formula, space group, theory, atomic volume [Å³/atom], lab value
Ti2Fe3Sn2 intermetallic, R3m, r2SCAN, 16.4, -
Hf5Ge2Sb2, Cmce, r2SCAN, 20.6, -
Zr2Cr3Mn intermetallic, C2/m, r2SCAN, 16.6, -
Cs3Sc2NpTe6, C2/m, r2SCAN+rVV10, 37.3, -
Cl6 Hg6 P4 Sn1, P213, r2SCAN, 25.2, volume 24.56 Å³/atom (diffraction)
Mg2AgBi intermetallic, P4/mmm, r2SCAN, 22.3, -
CaLaMg2Au4 intermetallic, R-3m, r2SCAN, 22.6, -
K3Li2F7, P2/m, r2SCAN, 13.7, -
FeCo5Pt6 intermetallic, Immm, r2SCAN, 13.5, -
AgCoTe2, R-3m, r2SCAN+rVV10, 24.4, -
lanthanum tin arsenide (La5Sn2As), I4/mcm, r2SCAN, 31.4, -
scandium zirconium tin carbide (ScZr3Sn2C2), P3m1, r2SCAN, 18.1, -
RbCu3S2, C2/m, r2SCAN, 18.6, -
Sr2AgIn3 intermetallic, Cm, r2SCAN, 28.7, -
Mg2Pd4In3, P-3m1, r2SCAN, 17.4, -
Ge1 K1 S2 Se1 Tl1, P-1, r2SCAN+rVV10, 28.2, -